Simulation summary

[r²SCAN] Pb₂CaSrTe₄ in Imma, #74, Imma ordering, 62% unlike pairs: hole mass (harmonic mean over directions) = 0.172 m_e, energy relative to the P2/m order = -8.614 meV/atom
[PET-OMat-S+D3(BJ) (machine-learned potential)] KGeBiI6 in P312: formation energy = -0.92 eV per atom
[r²SCAN] RhLiSi₂ in P4/nmm, #129: density = 4.755 g/cm³, mean distance to the nearest neighbour = 2.441 Å, lattice constant a = 3.551 Å, lattice constant c = 9.197 Å, mean distance from the Li site to its 13 nearest neighbours = 2.893 Å
[PBEsol] zinc metasilicate ilmenite, biaxially strained by +2% in the (10-10) plane: hole mass (harmonic mean over directions) = 1.525 m_e, energy relative to the unstrained cell = 5.999 meV/atom, mean in-plane stress, positive in tension = 3.368 GPa
[PBEsol] Mo₉Nb₂Ti in Immm, #71: elastic Debye temperature = 444.3 K
[rev-vdW-DF2] 1T-VTe2 in P-3m1, +1.5% biaxial strain in the (0001) plane: volume = 25.0 Å³ per atom [experimental value: unstrained VTe2 (C2/m): volume = 24.47 Å³/atom (diffraction)]
[GFN1-xTB (tight binding)] Ge₉Si in I-4, #82: calculated band gap = 0.15 eV
[rVV10] C4N5Se3 in P-1: formation energy = 0.45 eV per atom
[GFN1-xTB (tight binding)] AlGa₄BP₆ in P3m1, #156 (remark: without LO-TO splitting): highest zone-center phonon frequency = 645 cm⁻¹
[r²SCAN] Hf₃V₂Ti₃ in Immm, #71, under 4 GPa: density of states within about 0.2 eV of the Fermi level = 1.736 states/eV per atom
[PET-OMAD-S (machine-learned potential)] Sc3Cu2Zn in P4/mmm: lowest optical phonon at the zone centre (negative if imaginary) = 102.4 cm⁻¹
[r²SCAN] Ba4NiBiO8 in Cmmm, +4.5% uniaxial strain along [001]: lattice constant a = 5.762 Å, lattice constant b = 13.15 Å, lattice constant c = 6.062 Å, density = 6.834 g/cm³, mean distance to the nearest neighbour = 2.206 Å, shortest distance from O to its first shell of neighbours = 1.946 Å
[PET-OMat-S (machine-learned potential)] Cu₂Co in P-3m1, #164, biaxially strained by +3% in the (0001) plane: energy relative to the unstrained cell = 19.35 meV/atom, mean in-plane stress, positive in tension = 8.366 GPa
[HSE06] VOCl, sheet, +2.4% biaxial strain in its plane: net magnetic moment = 0.67 μB per atom
[r2SCAN+D3(BJ)] zirconium triselenide (ZrSe₃) in Cmcm, #63, under 4.5 GPa: lattice constant a = 5.281 Å, lattice constant b = 18.25 Å, lattice constant c = 3.692 Å, density = 6.127 g/cm³, mean distance to the nearest neighbour = 2.534 Å, mean distance from the Se site to its first shell of neighbours = 2.624 Å
[PBEsol+DMFT] Fe7InCN in F-43m: calculated band gap = 0.00 eV
[rSCAN] double perovskite AuAgCs₂Cl₆ in I4/mmm, #139: mean electron effective mass = 0.32 electron masses
[PBEsol] GaAl₂LuN₄ in Cmmm, #65: formation energy = -1.04 eV per atom
[GFN1-xTB (tight binding)] MoCo3Si5 in P3m1: volume = 14.4 Å³ per atom
[PBEsol] Si6CSn4Ge in P1, -1% biaxial strain in the (010) plane: density of states within about 0.4 eV of the Fermi level = 0.111 states/eV per atom, energy relative to the unstrained cell = 2.320 meV/atom, mean in-plane stress, positive in tension = -1.654 GPa
[r²SCAN] Nb₃Ta₈ in C2/m, #12: shortest distance from Nb to its first shell of neighbours = 2.822 Å, longest distance from Nb to its first shell of neighbours = 2.871 Å
[PBEsol] Sn₃MgS₄ in R-3m, #166: volume = 22.3 Å³ per atom
[PBEsol] Hf2Cu2GeSiAs2 in P-4m2: elastic constant C33 = 191.1 GPa, elastic constant C44 = 81.22 GPa, Poisson's ratio (Hill average) = 0.256, longitudinal speed of sound in a polycrystal = 5.027 km/s, transverse speed of sound in a polycrystal = 2.878 km/s, elastic Debye temperature = 380.1 K
[r²SCAN] bismuth orthoarsenate (BiAsO₄) in I4₁/amd, #141: mean electron effective mass = 1.28 electron masses
[HSE06] Fe₃Pt₄Co in I4/mmm, #139 (remark: not the ground state; doubtful: the cells may be in different spin or electronic states, so their differences needn't come from the stated change): net magnetic moment = 1.44 μB per atom
[PBEsol] NiCo₃ in P6₃/mmc, #194: lattice constant a = 4.904 Å, lattice constant c = 3.970 Å, density = 9.456 g/cm³, mean distance to the nearest neighbour = 2.436 Å
[GAM] Al₅P₂AsSb₂ in R3m, #160 (remark: doubtful: it includes the strain energy of another functional's geometry): formation energy = 0.27 eV per atom
[r²SCAN] Co₄HfGe₃ in I4/mmm, #139 (remark: doubtful: it relaxed to a cell whose proportions differ from the given one's by over 8%): transverse speed of sound in a polycrystal = 1.530 km/s, elastic Debye temperature = 221.0 K
[PET-OMat-S (machine-learned potential)] Ni₂Pt₂CoMn in P2, #3: elastic Debye temperature = 354.3 K
[r2SCAN+D3(BJ)] GaAl3P2Sb2 in Amm2, -3% uniaxial strain along [001], other dimensions held: hole mass (harmonic mean over directions) = 0.249 m_e, energy relative to the unstrained cell = 7.626 meV/atom, uniaxial stress, positive in tension = -3.386 GPa
[PET-OMat-S (machine-learned potential)] Al4N2PAs in R3m, +3.6% biaxial strain in the (11-20) plane: volume = 16.4 Å³ per atom
[HSE03] PtNi3S6 in R32: calculated band gap = 0.00 eV